When Ta6NiPt3 (space group Amm2, #38) is calculated with DFT-PBEsol, the volume is 16.2 Å³ per atom.
When LiCu2Rh3S6 (space group R-3) is calculated with PET-OMat-S (machine-learned potential), the volume is 15.4 Å³ per atom.
We ran SevenNet-0 (machine-learned potential) on CdSn2As2 (space group R-3m, #166) and found that its volume is 25.7 Å³ per atom.
We ran DFT-PBEsol on W3Co (space group Pm-3n) and found that its volume is 14.4 Å³ per atom.
We ran DFT-HSE06 on MgCd2S3 (space group P-3m1, #164) and found that its volume is 19.4 Å³ per atom.
When SiC (silicon carbide) (space group Cmmm, #65) (at a pressure of 3 GPa) is calculated with BEEF-vdW, the volume is 14.3 Å³ per atom. Experiment gives SiC (R3m) at ambient pressure a volume of 10.35 Å³/atom (diffraction).
We ran DFT-HSE06 on Sc2As (space group P-62m) and found that its volume is 19.9 Å³ per atom.
We ran HSE06+D3(BJ) on LuBrI2 (space group P21/m, #11) (under biaxial strain of -0.75% in the (010) plane) and found that its volume is 33.7 Å³ per atom.
When B3As2Sb (space group Imm2) (-1.5% uniaxial strain along [010]) is calculated with DFT (LDA), the volume is 14.6 Å³ per atom.
When LuWF6 (space group Fm-3m, #225) is calculated with DFT (LDA), the volume is 17.5 Å³ per atom.
We ran r2SCAN-L on InAsO2 (space group R-3m, #166) and found that its volume is 14.8 Å³ per atom.
When BeZnGe2P2As2 (space group P1, #1) is calculated with DFT-HSE06, the volume is 19.9 Å³ per atom.
We ran HSE06+D3(BJ) on PSCl (space group P3m1, #156) and found that its volume is 19.4 Å³ per atom.
We ran DFT-r2SCAN on Ba2PI (space group P-3m1, #164) and found that its volume is 40.5 Å³ per atom.
When ordered AlP0.25As0.75 (space group P-4m2, #115) (under biaxial strain of +1% in the (001) plane) is calculated with PBEsol+D3(BJ), the volume is 21.9 Å³ per atom.
When Ga2AlBN4 (space group P-42m, #111) is calculated with PET-OMat-S (machine-learned potential), the volume is 9.8 Å³ per atom.
When ordered Hf0.5Ti0.5Se2 (space group P2/m, #10) (under biaxial strain of +1% in the (100) plane) is calculated with DFT (LDA), the volume is 21.8 Å³ per atom.
We ran PET-MAD-S 1.6 (machine-learned potential) on RbLi2SbBr6 (space group R-3, #148) and found that its volume is 34.4 Å³ per atom.
When V4Fe3Co3Al2 (space group I4/mmm, #139) is calculated with MACE-MPA-0 (machine-learned potential), the volume is 11.8 Å³ per atom.
We ran DFT-PBEsol on AgAl3As2Te2 (space group P-4m2, #115) (under biaxial strain of +0.8% in the (100) plane) and found that its volume is 26.5 Å³ per atom.
When Cr3Si-type Mo3Al is calculated with DFT-PBEsol, the volume is 14.9 Å³ per atom.
We ran TM on PdAuAgIn (space group I-4m2, #119) and found that its volume is 17.0 Å³ per atom.
We ran DFT-r2SCAN on CaCuN (space group P42/mmc, #131) and found that its volume is 15.3 Å³ per atom.
When HfTe (space group P-6m2, #187) (at a pressure of 8 GPa) is calculated with rev-vdW-DF2, the volume is 22.1 Å³ per atom.
We ran GFN1-xTB (tight binding) on wurtzite InP (space group P63mc) (-1.6% biaxial strain in the (11-20) plane) and found that its volume is 26.3 Å³ per atom. Measurements on unstrained InP (F-43m) find a volume of 25.03 Å³/atom (diffraction).
We ran rigid-ion Morse (force field) on TiGeO4 (space group F-43m, #216) and found that its volume is 22.0 Å³ per atom.
When CdCN2 (cadmium cyanamide) (space group R-3m, #166) (+0.75% axial strain in the [1-100] direction) is calculated with DFT-r2SCAN, the volume is 13.4 Å³ per atom. In the lab, unstrained CdCN2 (R-3m) shows a volume of 13.10 Å³/atom (diffraction).
We ran MS2 on Pb2C (space group I-4m2, #119) and found that its volume is 24.7 Å³ per atom.
When Nb3Se (space group Pm-3n) is calculated with DFT (LDA), the volume is 16.2 Å³ per atom.
We ran SevenNet-l3i5 (machine-learned potential) on MoCoRh5Ga (space group Pmmm, #47) and found that its volume is 14.0 Å³ per atom.
When KMgSb (space group P4/nmm, #129) is calculated with DFT-PBEsol, the volume is 30.9 Å³ per atom. Experimentally, it has a volume of 31.65 Å³/atom (diffraction).
When ordered TaTiGe0.5Si0.5 (space group P4mm, #99) is calculated with MACE-MPA-0 (machine-learned potential), the volume is 15.7 Å³ per atom.